- K<sub>3</sub>EuV<sub>2</sub>O<sub>8</sub> in P2<sub>1</sub>/m, no. 11: r2SCAN meta-GGA V/N 15.6 Å³ per atom [observed: volume 15.62 Å³/atom (diffraction)]